Computed values

At the DFT (PBEsol) level, cubic V3Si ((001)-plane biaxial strain: +1%) shows a calculated E_g of 0.00 eV. Experimentally, unstrained V3Si (Pm-3n) has a band gap of 0 eV (a metal, no gap).
According to PBE+U, orthorhombic V2O5 [Cmmm] (remark: doubtful: the gap is so narrow that the bands may be crossed or inverted) has a calculated minimum direct band gap of 0.950 eV. Measurements on V2O5 (Pmmn) find a smallest direct gap of 2.3 eV (powder, diffuse reflectance).
At the LAK level, trigonal SnPb2S2Se [P3m1] shows a calculated minimum direct band gap of 0.692 eV.
At the DFT (PBEsol) level, monoclinic MoWAl2 [C2/m] ((001)-plane biaxial strain: +1%) shows a D(E) averaged from about 0.2 eV below to about 0.2 eV above E_F of 0.512 states/eV per atom, a Fermi-surface average of v_F of 6.321 10⁵ m/s, a strain energy of 3.506 meV/atom and an average in-plane stress (tensile positive) of 3.732 GPa.
At the vdW-DF-cx level, orthorhombic SnIn3Ag3Sb [Pmm2] (+2.4% [010] uniaxial strain) shows a D(E) averaged from about 0.2 eV below to about 0.2 eV above E_F of 0.374 states/eV per atom.
At the DFT-LDA level, B20 CoSi [P2_13] (+1% (001) biaxial strain, out-of-plane dimension fixed) shows a calculated E_g of 0.00 eV.
At the DFT (PBEsol) level, tetragonal Ga2CoFe [P4/mmm] (-2.4% [110] uniaxial strain) shows a D(E) averaged from about 0.2 eV below to about 0.2 eV above E_F of 0.737 states/eV per atom, a Fermi-surface average of v_F of 2.679 10⁵ m/s, a degree of spin polarisation around E_F of -51.12 %, a max. atomic spin moment m_s of 0.501 μB and a tension-positive uniaxial stress of -6.694 GPa.
At the SevenNet-0 (machine-learned potential) level, monoclinic SnSi4Ge5 [Cm] (-1% [001] uniaxial strain) shows a strain energy of 0.530 meV/atom and a tension-positive uniaxial stress of -0.729 GPa.
At the PET-OMat-S (machine-learned potential) level, tetragonal In6La [P4/nbm] (+3% strain along [100], no Poisson relaxation) shows a strain energy of 5.081 meV/atom and a tension-positive uniaxial stress of 1.840 GPa.
At the rSCAN level, hexagonal InFe2Sb [P-6m2] (remark: doubtful: it includes the strain energy of another functional's geometry) shows a formation enthalpy of 0.07 eV per atom.
At the DFT (PBEsol) level, tetragonal LiAuSe [P4/mmm] (remark: without LO-TO splitting) shows a highest Γ-point phonon frequency of 303 cm^-1.
At the PET-OMat-S (machine-learned potential) level, monoclinic GaIn2N3 [Pm] (+2.4% [010] uniaxial strain) shows a strain energy of 4.521 meV/atom and a tension-positive uniaxial stress of 4.079 GPa.